Calculated properties

compound & space group & system & method & remark & result & experiment \\
\hline
3C-silicon carbide & F-43m & +2.25% [110]/[001] shear strain & GGA-PBEsol & - & ε_s 10.4 & unstrained SiC (3C, F-43m): static permittivity 9.6 (298 K) \\
WSSe & R3m & (0001) biaxial strain, ε = +1% & r²SCAN+D3(BJ) & - & calculated smallest valence-to-conduction band gap at the same k-point 1.708 eV & WSSe (alloy, P63/mmc): optical gap 1.77 eV (1 layer, micro-photoluminescence peak) \\
YC6 & R-3m & - & HSEsol & - & calculated band-gap energy 0.00 eV & - \\
Si4C3Ge & I-42m & - & HSE06 & - & lattice constant a 4.657 Å; unit-cell edge length c 9.197 Å; density 3.680 g/cc; average nearest-neighbor distance 1.963 Å; minimum distance from Si to its nearest neighbors 1.908 Å; longest Si bond length in the first coordination shell 1.961 Å & - \\
Mo4GeSn3 & P-6m2 & - & GGA-PBEsol & - & bulk modulus B_0 164 GPa & - \\
HgMn3S2Te2 & R3m & - & GGA-PBEsol & not the ground state; without LO-TO splitting & ω_max(Γ) 309 cm^-1 & - \\
Zn3Sn3SbP5 & Cm & - & r²SCAN & - & formation energy per atom -0.16 eV atom⁻¹ & - \\
TiNb2Ru2N5 & P3m1 & - & r²SCAN & - & density 8.008 g/cc; average nearest-neighbor distance 2.104 Å; lattice constant a 2.940 Å; unit-cell edge length c 14.01 Å; mean bond length between the Ru site and its 6 nearest neighbours 2.270 Å & - \\
La2NiPdMn2Ge4 & C222 & - & HSE06 & doubtful & formation energy per atom -0.78 eV atom⁻¹ & - \\
YGaSe2 & Pm & using the LaGaSe2 cell parameters & HISS & - & calculated band-gap energy 1.25 eV & - \\
Mg2GeO4 & P-3m1 & - & SevenNet-l3i5 (machine-learned potential) & - & G_H 59.18 GPa; isotropic Young's modulus in the Voigt–Reuss–Hill (VRH) scheme 150.2 GPa; second-order elastic constant C11 162.2 GPa; second-order elastic constant C12 69.37 GPa; second-order elastic constant C13 57.67 GPa; second-order elastic constant C33 310.2 GPa & Mg2GeO4 (spinel, Fd-3m): shear modulus 110 GPa (single crystal, 298 K) \\
Sc2InAlN4 & R3m & - & GGA-PBEsol & - & formation energy per atom -1.25 eV atom⁻¹ & - \\
CdHgZn6S8 & P3m1 & - & PET-MAD-S 1.6 (machine-learned potential) & - & G_H 26.36 GPa; isotropic Young's modulus in the Voigt–Reuss–Hill (VRH) scheme 70.20 GPa; second-order elastic constant C11 104.5 GPa; second-order elastic constant C12 52.52 GPa; second-order elastic constant C13 44.33 GPa; second-order elastic constant C33 135.9 GPa & - \\
CsAuCuTe2 & Cmme & - & MACE-MPA-0 (machine-learned potential) & - & bulk modulus B_0 14 GPa & - \\
ZrCu2Ga & Fm-3m & - & GGA-PBEsol & - & second-order elastic constant C44 58.00 GPa; directionally averaged bare plasma frequency 5.442 eV; direction-averaged resistivity scaling figure of merit (ρ_0λ) 12.20 10⁻¹⁶ Ω m²; Voigt-Reuss-Hill Poisson ratio ν_VRH 0.370; polycrystalline longitudinal sound velocity 4.915 km/s; polycrystalline shear wave velocity 2.234 km/s & - \\
WCr2 & Fd-3m & - & PBEsol+DMFT & - & maximum long-time d-shell magnetic moment in the paramagnetic phase 0.264 μB; highest instantaneous on-site magnetic moment of the d electrons 1.942 μB; quasiparticle mass enhancement 1/Z 1.175 & - \\
θ-aluminium oxide & C2/m & under an applied pressure of 3 GPa & GGA-PBEsol & without LO-TO splitting & ω_max(Γ) 832 cm^-1 & Al2O3 (corundum, R-3c) at ambient pressure: highest zone-centre phonon 751 cm⁻¹ (ceramic, Raman backscattering) \\
Be2Si2P3As & C2 & - & HSEsol & - & calculated band-gap energy 1.57 eV & - \\
Ti2VSi6 & C222 & - & r²SCAN & - & formation energy per atom -0.50 eV atom⁻¹ & - \\
wurtzite zinc telluride & P63mc & uniaxial strain ∥ [11-20]: +1.5%, transverse dimensions constant & PET-OMat-S (machine-learned potential) & - & E_strained − E_unstrained 1.426 meV/atom; uniaxial tensile stress (negative in compression) 1.021 GPa & - \\
Li3LaSb2 & P-3m1 & - & r²SCANh & - & calculated band-gap energy 0.67 eV & - \\
rhombohedral BFO & - & - & HSE06 & - & calculated band-gap energy 3.51 eV & - \\
V3Mo5 & P4/mmm & -1% biaxial strain in the (001) plane & HSE06 & - & volume per atom 14.2 Å³ per atom & - \\
WMoN & P4/nmm & on the lattice of VMoN & r²SCAN & - & D(E) averaged from about 0.2 eV below to about 0.2 eV above E_F 0.434 states/eV per atom & - \\
zinc-blende gallium(III) nitride & - & +3.6% [110]/[001] shear strain & Stillinger-Weber (force field) & - & E_strained − E_unstrained 5.696 meV/atom; shear stress τ 4.410 GPa & - \\
LaZn2Ga3 & P6/mmm & - & LAK & - & calculated band-gap energy 0.00 eV & - \\
GaAl3Sb3As & Pmm2 & +0.75% biaxial strain in the (100) plane & r²SCAN & - & lowest optical-branch frequency at the BZ center (negative for an imaginary mode) 65.45 cm^-1 & - \\
FeNi3B2 & Fmm2 & - & AM05 & not the ground state & total magnetic moment per atom 0.36 μB/atom & - \\
CdPbGeO4 & Pmc21 & +1.6% (100) biaxial strain, out-of-plane dimension fixed & HSE06 & doubtful & calculated smallest valence-to-conduction band gap at the same k-point 0.259 eV & - \\
BaPt4Cd & F-43m & (001) biaxial strain, ε = +2% & r²SCAN-L & - & volume per atom 20.4 Å³ per atom & - \\
CuScO2 & C2/m & - & r²SCAN & - & highest Gamma-point phonon wavenumber of the calculated cell 700.8 cm^-1 & - \\
ceria (cerium(IV) oxide) & - & +1.5% [001]/[110] shear strain & r²SCAN & - & average nearest-neighbor distance 2.339 Å; minimum distance from Ce to its nearest neighbors 2.339 Å; longest Ce bond length in the first coordination shell 2.370 Å & - \\